## Co5Ti (#38)
EAM (force field) results
average volume per atom: 12.1 Å^3/atom

## cupric oxide (CuO) (#131)
DFT-PBEsol results
average volume per atom: 10.7 Å^3/atom
measured: CuO (C2/c): volume = 10.13 Å³/atom (diffraction)

## Sc2AlN3 (#71), at 6 GPa
DFT-r2SCAN results
average volume per atom: 10.2 Å^3/atom

## NbPdGe (#107)
r2SCAN+SOC results
average volume per atom: 15.8 Å^3/atom

## Rh4Co (C2/m)
DFT-HSE06 results
remark: doubtful
average volume per atom: 13.4 Å^3/atom

## FrGaTe2 (#194)
DFT-r2SCAN results
average volume per atom: 35.4 Å^3/atom

## white tin (tin), +1.5% uniaxial strain along [100]
DFT-HSE06 results
average volume per atom: 27.5 Å^3/atom
measured: unstrained Sn (I41/amd): volume = 27.05 Å³/atom (diffraction)

## Pd2CuZn5 (#139)
DFT-HSE06 results
average volume per atom: 14.0 Å^3/atom

## TaWMo2 (Cmmm)
DFT-HSE06 results
average volume per atom: 16.1 Å^3/atom

## Fr2MoAgCl6 (#225)
DFT-r2SCAN results
average volume per atom: 28.6 Å^3/atom

## PbIn2S2Te2 (#160)
vdW-DF3-opt2 results
average volume per atom: 27.3 Å^3/atom

## Ta2RhCo (#123)
SOGGA11 results
average volume per atom: 15.3 Å^3/atom